DFT results

Task: estimate the SevenNet-0 (machine-learned potential) result for Ba2PbMoO6 (space group C2/m).
Answer: bulk modulus B0 99 GPa

Q: What does HSE give for RbNaCu2H4 (space group F-43m)?
A: The volume per atom is 13.8 A^3/atom.

Q: What does HSE give for Ga3Te2Se2 (space group C2/m)?
A: The mean density of states in a window of roughly ±0.2 eV centred on EF is 0.198 states/eV per atom.

Q: What does GGA-PBEsol give for Ag3Sn5 (space group Pmmm)?
A: The volume per atom is 22.5 A^3/atom.

Q: What does HSE give for KAt (space group P63/mmc)?
A: The ρ_calc is 3.392 g/cm^3, the average nearest-neighbour interatomic distance is 3.595 angstrom, the cell length a is 6.227 angstrom, the cell length c is 7.262 angstrom and the closest interatomic contact involving potassium is 3.595 angstrom.

Task: estimate the r²SCAN result for Pt2NiSi3 (space group R3m).
Answer: volume per atom 15.4 A^3/atom

Q: What does HSEsol give for CdSbO2F (space group P21/m) (+2% [010] uniaxial strain)?
A: The computed lowest direct band-gap energy E_dir is 3.114 eV.

Task: estimate the GGA-PBEsol result for IrAgCu2 (space group P2/m).
Answer: ρ_calc 13.12 g/cm^3, average nearest-neighbour interatomic distance 2.641 angstrom, cell length a 4.573 angstrom, lattice parameter b 2.644 angstrom, cell length c 4.791 angstrom and lattice angle β of the conventional cell 111.0 °

Q: What does GGA-PBEsol give for LiBiO3 (space group R3c) (at the lattice parameters of LiNbO3)?
A: The minimum optical phonon frequency ω_min at the Γ point (imaginary modes negative) is 159.2 cm⁻¹.

Task: estimate the vdW-DF-cx result for V2Ir5Mn (space group Amm2).
Answer: computed E_gap 0.00 eV

Task: estimate the GGA-PBEsol result for Sn3GeSi8 (space group Cm) (-1.5% [001] uniaxial strain).
Answer: volume per atom 24.9 A^3/atom

Q: What does WC give for PbSn4HgSe6 (space group P2/m) ((010)-plane biaxial strain: +3%, cell clamped out of plane)?
A: The mean density of states in a window of roughly ±0.4 eV centred on EF is 0.175 states/eV per atom.

Q: What does HSE06+D3 give for HfSe3 (space group P21/m) (-1.5% [010] uniaxial strain)?
A: The cell length a is 5.379 angstrom, the lattice parameter b is 3.654 angstrom, the cell length c is 9.644 angstrom, the ρ_calc is 7.338 g/cm^3, the average nearest-neighbour interatomic distance is 2.516 angstrom and the minimum first-shell distance around Se is 2.345 angstrom.
When HfSe3 (P21/m) is measured, a = 5.379 Å (295 K, powder X-ray diffraction, on the paper's own axes).

Task: estimate the PBEsol+DMFT result for FeMg6Ge2 (space group P-62m) (-1.5% biaxial strain in the (11-20) plane).
Answer: computed E_gap 0.00 eV

Task: estimate the HSE03 result for Hf4WSe6Te4 (space group P3m1).
Answer: computed E_gap 0.00 eV

Q: What does PBEsol+SOC give for Fe3SnGe (space group R-3m) (↑↑ spin arrangement)?
A: The mean density of states in a window of roughly ±0.2 eV centred on EF is 0.601 states/eV per atom, the largest atomic spin magnetic moment is 1.954 μ_B and the largest orbital moment magnitude on any atom is 0.054 μ_B.

Task: estimate the GGA-PBEsol result for LaInO3 (space group Pm-3m).
Answer: computed lowest direct band-gap energy E_dir 2.268 eV

Task: estimate the GGA-PBEsol result for Si3CO8 (space group C2).
Answer: volume per atom 14.1 A^3/atom

Q: What does GGA-PBEsol give for Ba2Fe2O5 (space group P4/mmm) (remark: not the ground state; doubtful)?
A: The c44 is 70.23 GPa, the νH is 0.247, the longitudinal wave velocity of the polycrystalline aggregate is 5.842 km s⁻¹, the transverse acoustic velocity vT in polycrystalline form is 3.386 km s⁻¹ and the Debye temperature ΘD from the average sound velocity is 472.4 K.

Task: estimate the GGA-PBEsol result for FeCuGa2 (space group P4/mmm).
Answer: mean density of states in a window of roughly ±0.2 eV centred on EF 0.565 states/eV per atom, Fermi-surface average of vF 4.131 10⁵ m/s, spin polarization ratio near the Fermi energy -37.32 % and largest atomic spin magnetic moment 1.537 μ_B

Task: estimate the SevenNet-0+D3(BJ) (machine-learned potential) result for TiP2O6F2 (space group P-3).
Answer: ΔHf -2.61 eV atom⁻¹

Q: What does r²SCAN give for U2RuGa8 (space group P4/mmm) (+1.6% [001] uniaxial strain) (remark: not the ground state; doubtful)?
A: The magnetization M is 0.46 μ_B/atom.

Task: estimate the WC result for Sc2CoNiZn2 (space group C2/m) (remark: doubtful: it includes the strain energy of another functional's geometry).
Answer: energy per atom referenced to the Pmma atomic arrangement -4.600 meV atom⁻¹

Task: estimate the HSE result for MgYCu2 (space group Fm-3m).
Answer: computed E_gap 0.00 eV

Q: What does EAM (force field) give for Pt3Al5 (space group Cmmm) (remark: doubtful: it relaxed to a cell whose proportions differ from the given one's by over 8%; without LO-TO splitting)?
A: The ω_max(Γ) is 311 cm⁻¹.

Q: What does r²SCAN give for Ta2W3Mo2 (space group R-3m) (+1% biaxial strain in the (0001) plane)?
A: The lattice strain Δd/d0 of the (0001) planes is -1.036 %.

Q: What does r²SCAN give for LaScAl2O6 (space group P4/mmm) (external pressure of 3 GPa)?
A: The cell length a is 3.685 angstrom, the cell length c is 7.359 angstrom, the ρ_calc is 5.546 g/cm^3, the average nearest-neighbour interatomic distance is 1.975 angstrom, the minimum first-shell distance around O is 1.777 angstrom and the largest O–ligand distance in the first coordination shell is 1.903 angstrom.

Task: estimate the r²SCAN result for YGa (space group Cmcm) (-2% [100] uniaxial strain).
Answer: largest Ga–ligand distance in the first coordination shell 2.607 angstrom and average transverse strain 0.561 %

Q: What does HSE give for Ti6Ge2Si (space group P-62m)?
A: The c33 is 189.6 GPa, the c44 is 104.1 GPa, the νH is 0.254, the longitudinal wave velocity of the polycrystalline aggregate is 7.049 km s⁻¹, the transverse acoustic velocity vT in polycrystalline form is 4.046 km s⁻¹ and the Debye temperature ΘD from the average sound velocity is 532.5 K.

Q: What does r²SCAN+D3(BJ) give for C5H10N2O6 (space group P21) (external pressure of 4 GPa)?
A: The cell length a is 5.974 angstrom, the lattice parameter b is 6.549 angstrom, the cell length c is 8.811 angstrom, the ρ_calc is 1.875 g/cm^3, the average nearest-neighbour interatomic distance is 1.088 angstrom and the minimum first-shell distance around O is 0.996 angstrom.
In the lab, C5H10N2O6 (P21) shows a = 6.641, b = 6.916, c = 9.05 Å (80 K, X-ray diffraction, on the paper's own axes).

Q: What does HSE give for Ba5Zn6 (space group P-6m2)?
A: The c33 is 38.33 GPa, the c44 is 11.39 GPa, the νH is 0.297, the longitudinal wave velocity of the polycrystalline aggregate is 2.625 km s⁻¹, the transverse acoustic velocity vT in polycrystalline form is 1.411 km s⁻¹ and the Debye temperature ΘD from the average sound velocity is 147.3 K.

Task: estimate the GGA-PBEsol result for V2GaGe (space group P63/mmc) (remark: doubtful).
Answer: mean density of states in a window of roughly ±0.2 eV centred on EF 0.869 states/eV per atom